{"compound": "AlNbC₂", "space_group": "R3̄m", "system": "(101̄0) slab, d_slab = 9.0 Å", "method": "mBEEF", "mean density of states in a window of roughly ±0.2 eV centred on EF [states/eV per atom]": 0.307}
{"compound": "Mg₇Pd₂Ag", "space_group": "P3m1", "system": "(112̄0) slab, d_slab = 9.2 Å", "method": "PBEsol", "surface energy per unit area [J/m2]": 0.73}
{"compound": "Sc₄Ru₃Si", "system": "(110)-oriented slab, film thickness ~9 Å, plane indexed on the ordered lattice", "method": "TM", "workfunction [eV]": 4.17}
{"compound": "HfTaGe", "space_group": "I4/mmm", "system": "(100) surface, 7.7 Å film", "method": "r2SCAN+D3(BJ)-ATM", "mean density of states in a window of roughly ±0.2 eV centred on EF [states/eV per atom]": 0.870}
{"compound": "ScHfCu", "system": "(100) film, about 8 Å thick, with Li for the outermost Cu", "method": "PBEsol", "workfunction [eV]": 3.21}
{"compound": "HfNbSn", "space_group": "I4/mmm", "method": "BEEF-vdW", "mean density of states in a window of roughly ±0.2 eV centred on EF [states/eV per atom]": 0.520}
{"compound": "Ti₃PtO", "space_group": "I4/mcm", "system": "neutral Ti-site vacancy (14-fold site), 40-atom supercell", "method": "HSE06", "mean density of states in a window of roughly ±0.4 eV centred on EF [states/eV per atom]": 0.561}
{"compound": "orthorhombic magnesium germanium nitride", "system": "Ag substitutional on Mg, 1 out of 8", "experiment": "MgGeN2 (Pna21): band gap 4.28 eV (film, optical transmittance)", "method": "GW (G0W0@r2SCAN)", "calculated widest band gap in the vicinity of the Fermi level [eV]": 2.030, "calculated highest occupied to lowest unoccupied eigenvalue gap [eV]": 0.800}
{"compound": "YNbN₂O", "space_group": "Ima2", "method": "MACE-MPA-0+D3(BJ) (machine-learned potential)", "V/N [Å3/atom]": 12.6}
{"compound": "BaAgZn₂", "space_group": "R3m", "method": "PBEsol", "V/N [Å3/atom]": 24.7}
{"compound": "NaTaN₂", "space_group": "I4̄2d", "system": "(110) slab, d_slab = 3.8 Å", "method": "HISS", "remark": "doubtful: it includes the strain energy of another functional's geometry", "surface energy per unit area [J/m2]": 2.03}
{"compound": "Pb₃O₄ (lead(II,IV) oxide)", "space_group": "P4₂/mbc", "system": "B substitutional on O (site 1 of 2), 1 out of 16", "method": "r2SCAN", "remark": "doubtful", "maximum site-projected spin moment [Bohr magnetons]": 0.347}
{"compound": "MgCd4Zn3S8", "space_group": "P3m1", "system": "As substituting for S (site 5 of 8), 1 in 24", "method": "HSE06", "remark": "doubtful: a missing or small moment may come from starting with too little spin, or none", "net spin magnetization integrated over the cell [Bohr magnetons]": 0.000, "maximum site-projected spin moment [Bohr magnetons]": 0.000}
{"compound": "pyrophyllite dehydroxylate (Al₂Si₄O₁₁)", "system": "free-standing 2D crystal, 1 ML", "method": "r2SCAN+rVV10", "ionization potential [eV]": 7.27}
{"compound": "TaW₇As₈", "space_group": "Cm", "method": "PBEsol", "mean density of states in a window of roughly ±0.4 eV centred on EF [states/eV per atom]": 0.495, "WAs–TaAs mixing energy (Pnma endmembers as reference) [meV per atom]": -2.737}
{"compound": "CeIrGe₃", "space_group": "I4mm", "method": "v2-sregTM", "total magnetic moment per atom [Bohr magnetons per atom]": 0.18}